Calculated properties

revPBE predicts that Cd3Hg3S5Se (space group P3m1) (-3% biaxial strain in the (0001) plane, other dimensions held) has a calculated energy gap of 0.15 eV.
Experiment gives W0.5Mo0.5S2 (alloy, P63/mmc) a band gap of 1.4 eV (photoluminescence at ambient conditions). GW (G0W0@LDA) predicts that ordered W<sub>0.5</sub>Mo<sub>0.5</sub>S<sub>2</sub> (space group P-6m2) has a calculated energy gap of 1.20 eV.
Experiment gives TaO2F (Pm-3m) at ambient pressure an optical gap of 4.1 eV (powder, diffuse reflectance). GGA-PBE predicts that TaO<sub>2</sub>F (space group P4<sub>2</sub>/mmc) (6 GPa) has a calculated energy gap of 2.14 eV.
HSE predicts that AlBNP (space group P3m1) has a calculated energy gap of 2.13 eV.
PBE0@PBE gives PbCd<sub>2</sub>SSe<sub>2</sub> (space group P-3m1) (+3.6% (0001) biaxial strain, out-of-plane dimension fixed) a calculated energy gap of 1.48 eV.
r²SCAN gives B<sub>3</sub>N<sub>2</sub>As (space group P3m1) (in the unit cell of B<sub>3</sub>N<sub>2</sub>P) a calculated energy gap of 0.00 eV.
r²SCAN0 gives Hg4SSeTe2 (space group P-42m) (remark: doubtful: the run may have ended in a false, metastable or unconverged electronic or spin state) a calculated energy gap of 0.52 eV.
Experiment gives unstrained GaN (F-43m) a band gap of 3.28 eV. GGA-PBEsol gives cubic GaN (+1.6% isotropic strain within the (001) plane) a calculated energy gap of 1.54 eV.